Simulation summary

Crystal & Space group & System & Functional & Remark & Result & experiment \\
\hline
NbTe2 & - & sheet & r²SCAN & without LO-TO splitting & highest phonon wavenumber at q = 0 (without LO–TO splitting) 267 cm-1 & - \\
SSeW & - & 2D form, -1.5% in-plane biaxial strain & GFN1-xTB (tight binding) & - & energy relative to the unstrained structure 5.758 meV atom⁻¹; mean in-plane 2D stress (positive = tensile) -2.084 N/m & - \\
Na2O3Sn2 & R-3m, rhombohedral & - & GGA-PBE & without LO-TO splitting & highest phonon wavenumber at q = 0 (without LO–TO splitting) 695 cm-1 & - \\
B3N5Sb2 & R3m, rhombohedral & at 10 GPa & GGA-PBEsol & - & unit-cell edge length a 2.797 Å; c-axis length 39.82 Å; D_calc 6.389 g/cm3; average nearest-neighbor distance 1.711 Å; min. Sb–1NN distance 2.098 Å; maximum distance from Sb to its first-shell neighbors 2.239 Å & - \\
S4Se3Zn7 & R3m, rhombohedral & - & r²SCAN & - & hole effective mass (harmonic mean over directions) 0.422 m_e & - \\
ordered Si0.5Ge2.5N4 & R-3m, rhombohedral & +4.5% [11-20]/[1-100] shear strain & HSE06@PBE & - & computed smallest valence-to-conduction band gap at the same k-point 3.012 eV & - \\
ordered Ga0.5In0.5As & P4/mmm, tetragonal & - & GGA-PBE & - & V/N 22.5 A^3/atom & - \\
KNbO3 (potassium niobate) & Amm2, orthorhombic & starting from the Pm structure & r²SCAN & doubtful: it includes the strain energy of another functional's geometry & heat of formation -2.80 eV/atom & formation enthalpy -1336 kJ/mol, or -2.769 eV/atom (orthorhombic perovskite, powder, 298 K, oxide melt solution calorimetry with thermochemical cycle) \\
BaB6 (barium hexaboride) & Pm-3m, cubic & - & GGA-PBE & without LO-TO splitting & highest phonon wavenumber at q = 0 (without LO–TO splitting) 1110 cm-1 & - \\
ordered Mo0.25W0.75Se2 & - & 2D form, lattice parameters set to MoW3S8 values & HSEsol & - & computed bandgap energy 1.96 eV & - \\
ordered Ga0.8Al0.2As & R3m, rhombohedral & - & PET-OMAD-S (machine-learned potential) & - & V/N 22.8 A^3/atom & - \\
Ta4CN & P312 & +1.6% biaxial strain in the (11-20) plane, other dimensions held & GGA-PBEsol & - & DOS within ~0.4 eV of E_F 0.336 states/eV per atom; energy relative to the unstrained structure 13.77 meV atom⁻¹; ⟨σ_∥⟩ (tension positive) 10.13 GPa & - \\